First-principles data

crystal  space group  case  theory  ionization energy [eV]  measured
α-magnesium chloride  -  2D form, 1 monolayer  hybrid DFT (HSE06)  9.20  -
orthorhombic GeS  Pnma  sheet, 1 layer  DFT (r2SCAN)  5.17  GeS (orthorhombic (GeS-type, Pnma)): ionisation energy = 5.7 eV (photoemission)
cotunnite (lead chloride)  -  (100) slab, slab thickness = 15.1 Å  HSE06@PBE  6.43  -
(110)-oriented zinc-blende indium phosphide surface  No. 216  slab thickness = 10.4 Å  HSE06@PBE  5.57  ionisation energy = 5.69 eV (zincblende, (110) face, 300 K, photoemission)
Hg2SSe  P3m1  (11-20) surface, 8.5 Å film  PBE+D3  5.56  -
(010)-oriented ordered Na₀.₅Li₀.₅SbSe₂ surface  No. 8  slab thickness = 5.7 Å  DFT (PBEsol)  4.92  -
Si3Ge2Sn  Imm2  (100) surface, 8.1 Å film, hydrogen-capped  hybrid DFT (HSE06)  4.89  -
Tl2O  -  sheet  r2SCAN+D3(BJ)  5.01  -